First-principles data

With optB88-vdW, we obtain for ReSSe [R3m] an electronic density of states near the Fermi level (within about 0.2 eV) of 0.927 states/eV per atom, a mean magnitude of the group velocity on the Fermi surface of 2.577 10⁵ m/s, a polycrystalline shear modulus in the Voigt-Reuss-Hill approximation of 20.23 GPa, a polycrystalline Young's modulus (Hill) of 52.36 GPa, an elastic stiffness constant C11 of 88.34 GPa and an elastic stiffness constant C12 of 12.49 GPa.
Calculations on B1 lead selenide with DFT-PBE yield a polycrystalline shear modulus in the Voigt-Reuss-Hill approximation of 27.34 GPa, a polycrystalline Young's modulus (Hill) of 68.66 GPa, an elastic stiffness constant C11 of 115.7 GPa, an elastic stiffness constant C12 of 12.42 GPa and an elastic stiffness constant C44 of 17.34 GPa. When PbSe (Fm-3m) is measured, the shear modulus is 25.9 GPa (clausthalite), the Young's modulus is 64.8 GPa, the C11 is 123.7 GPa (300 K), the C12 is 19.3 GPa (300 K) and the C44 is 15.53 GPa (cubic, single crystal, 298 K).
With DFT-PBEsol, we obtain for trigonal W7CrN8 [P3m1, trigonal] an electronic density of states near the Fermi level (within about 0.4 eV) of 0.418 states/eV per atom.
Calculations on orthorhombic TaNbAsP [Imm2, orthorhombic] with rSCAN yield a calculated E_gap of 0.00 eV.
Calculations on monoclinic GeSn5N8 [Pm, monoclinic] with SevenNet-0 (machine-learned potential) yield a B0 of 101 GPa.
With DFT-PBE, we obtain for monoclinic CoNi4Si10 [C2/m, monoclinic] (uniaxial strain ∥ [010]: +1.5%) an average volume per atom of 13.3 A^3/atom.
Calculations on tetragonal MgZnCl4 [P-4m2, tetragonal] (+2% [110] uniaxial strain, lateral dimensions fixed) with LAK yield a CBM effective mass of 0.45 mₑ.
Calculations on cubic Hf3Sn [Fm-3m, cubic] with PET-OMat-S (machine-learned potential) yield a wavenumber of the lowest-lying optical phonon at the Brillouin zone centre (negative if imaginary) of 86.24 1/cm.